First-principles data

According to PBE, NiCuSn3 in P3m1 has a volume of 20.8 Å³ per atom.

When CrN (orthorhombic antiferromagnetic, Pnma) is measured, the ordered moment is 2.36 μB (for Cr, neutron diffraction). According to PBEsol, chromium nitride in I4/mmm has a density of states within about 0.4 eV of the Fermi level of 0.625 states/eV per atom and a largest spin moment on one atom of 2.006 μB.

At the rVV10 level, GeSiN2O in Cc (remark: doubtful) shows a hole mass (harmonic mean over directions) of 2.389 m_e.

According to PBEsol, LuCuNBr in P3m1 (on the lattice of LuCuNI) has a lowest optical phonon at the zone centre (negative if imaginary) of -66.42 cm⁻¹ and a mean electronic relative permittivity of 6.800.

According to r2SCAN, Pb2SnSe3 in P-3m1 has a formation energy of -0.59 eV per atom.

At the PET-OMat-S (machine-learned potential) level, Pt3LiPd in P2/m shows a formation energy of -0.33 eV per atom.

At the PBEsol level, CdZn4S5 in R3m (+1.5% uniaxial strain along [0001]) shows a mean transverse strain of -0.404 %.

At the CHGNet 0.3.0 (machine-learned potential) level, SnGe in F-43m shows a volume of 30.4 Å³ per atom.

At the LDA level, MgPd2In in Fm-3m shows a density of states at the Fermi level of 0.368 states/eV per atom and a mean Fermi velocity of 9.664 10⁵ m/s.

According to SCAN, Hf4Ni7Ge6 in Im-3m (+4.5% biaxial strain in the (001) plane) has a density of states within about 0.4 eV of the Fermi level of 0.670 states/eV per atom.

Experimentally, AlP (F-43m) has a smallest direct gap of 3.62 eV (zincblende, 300 K, excitonic gap, photoluminescence). At the PBE+D3(BJ) level, zincblende aluminum phosphide in F-43m shows a theoretical smallest direct gap of 3.464 eV.

At the PBEsol level, SrPbTi2O6 in Amm2 (-3% biaxial strain in the (001) plane) shows an energy relative to the unstrained cell of 9.862 meV/atom and a mean in-plane stress, positive in tension of -2.431 GPa.

At the PET-OMAD-S (machine-learned potential) level, GeWO5 in I4mm shows a volume of 16.1 Å³ per atom.

At the PBEsol level, InAl3P2As2 in Pmm2 (remark: doubtful) shows a mean electronic relative permittivity of 9.717.

According to EAM (force field), 3C-silver (+1.2% uniaxial strain along [110]) has an energy relative to the unstrained cell of 0.607 meV/atom and a uniaxial stress, positive in tension of 0.927 GPa.

According to PBEsol, Ru2IrAg in Pmm2 (-0.5% biaxial strain in the (001) plane) has a longest distance from Ru to its first shell of neighbours of 2.923 Å and a strain normal to the (001) plane of 0.487 %.

According to PBE, Be2Ta in Fd-3m has a lowest optical phonon at the zone centre (negative if imaginary) of 171.8 cm⁻¹.

At the PBE level, Sr2ZrTiO6 in Fm-3m (on the lattice of Ba2ZrTiO6) shows a lowest optical phonon at the zone centre (negative if imaginary) of -114.7 cm⁻¹.

According to RPBE, Sr2HfZrO6 in P4/mcc (+1.5% biaxial strain in the (001) plane) has a theoretical smallest direct gap of 3.859 eV.

According to PBE0@PBE, HfSSe in Pm (-0.5% biaxial strain in the (001) plane) has a theoretical band gap of 1.67 eV.

According to SCAN, HgIn2S4 in I-4 has a mean electron effective mass of 0.18 electron masses.

At the PET-OMat-S (machine-learned potential) level, Ta5W2C7 in R-3m (-2% uniaxial strain along [1-100]) shows an energy relative to the unstrained cell of 5.289 meV/atom and a uniaxial stress, positive in tension of -7.927 GPa.

As measured, unstrained SiO2 (P42/mnm) has a highest zone-centre phonon of 966.2 cm⁻¹ (Raman). At the PBE level, silica in I4_1/amd (-2.4% uniaxial strain along [100]) (remark: without LO-TO splitting) shows a highest zone-center phonon frequency of 973 cm⁻¹.

Experimentally, unstrained Si3N4 (P63/m) has a volume of 10.39 Å³/atom (200 K, diffraction). According to GFN1-xTB (tight binding), beta-silicon nitride in P6_3/m (-1% biaxial strain in the (0001) plane) has a volume of 11.2 Å³ per atom.